DFT results

formula  space group  case  experiment  theory  remark  result
Co3RuGeSi3  R3  -  -  hybrid DFT (HSE06)  -  density of states within about 0.2 eV of the Fermi level 0.113 states/eV per atom; spin polarisation near the Fermi level 100 %; largest spin moment on one atom 1.209 μB
PtTa  P4/mmm  -  -  EAM (force field)  doubtful: it relaxed to a cell whose proportions differ from the given one's by over 8%  elastic constant C11 350.9 GPa; elastic constant C12 92.01 GPa; elastic constant C13 151.4 GPa; elastic constant C33 243.8 GPa; elastic constant C44 40.59 GPa
Ca3AlN  Pm-3m  on the lattice of Ca3GaN  -  DFT (PBEsol)  -  lowest optical phonon at the zone centre (negative if imaginary) 152.3 cm⁻¹; electron-phonon coupling constant λ 0.285; electrons' mean free path at 300 K 5.525 nm
KNaAg2Te2  P-3m1  -  -  DFT (r2SCAN)  -  hole mass (harmonic mean over directions) 0.191 m_e
B1 InP  -  -  InP (F-43m): shear modulus = 34.3 GPa (isotropic average of measured elastic constants), Young's modulus = 86 GPa; InP (zincblende, F-43m): Poisson's ratio = 0.369 (300 K, stress and strain within {111} plane; derived from measured elastic constants, ultrasonic wave velocity)  PET-OMAD-S (machine-learned potential)  -  shear modulus (Hill average) 37.85 GPa; Young's modulus (Hill average) 98.11 GPa; elastic constant C11 171.4 GPa; elastic constant C12 34.64 GPa; elastic constant C44 24.91 GPa; Poisson's ratio (Hill average) 0.296
AuSi  Pnma  -  -  DFT (PBEsol)  -  density of states within about 0.2 eV of the Fermi level 0.428 states/eV per atom
AlIrMnTa  F-43m  under uniaxial strain of -0.75% in the [111] direction  -  hybrid DFT (HSE06)  -  lattice constant a 6.063 Å; density 13.56 g/cm³; mean distance to the nearest neighbour 2.607 Å; shortest distance from Ir to its first shell of neighbours 2.609 Å; longest distance from Ir to its first shell of neighbours 2.631 Å; mean transverse strain 0.167 %
PbSnSi2O8  P2/m  -  -  PBE0  -  calculated smallest direct gap 3.297 eV
Co6TiZr2Sc3  Cmmm  under biaxial strain of +2.4% in the (001) plane  -  DFT (r2SCAN)  doubtful  calculated band gap 0.00 eV
ZnCd4SSe4  R3m  -  -  MACE-MPA-0 (machine-learned potential)  -  shear modulus (Hill average) 14.50 GPa; Young's modulus (Hill average) 39.20 GPa; elastic constant C11 66.92 GPa; elastic constant C12 32.94 GPa; elastic constant C13 29.50 GPa; elastic constant C33 78.37 GPa
InAlGaBP4  Pm  -  -  hybrid DFT (HSE06)  -  density 3.785 g/cm³; mean distance to the nearest neighbour 2.200 Å; lattice constant a 5.357 Å; lattice constant b 3.726 Å; lattice constant c 7.610 Å; β of the conventional cell 90.13 °
cinnabar-type HgSe  -  under biaxial strain of +3% in the (11-20) plane  unstrained HgSe (F-43m): highest zone-centre phonon = 133 cm⁻¹ (90 K, Raman scattering)  r2SCAN+D3(BJ)  without LO-TO splitting  top optical phonon 226 cm⁻¹